In the lab, NdVO4 (I41/amd) shows an optical gap of 3.72 eV (at room temperature, by reflectance and optical absorption, on a single crystal). At the GW (G0W0@r2SCAN) level, wakefieldite-(Nd) (NdVO4) (remark: 4f levels left out) shows a calculated band gap Eg of 5.25 eV.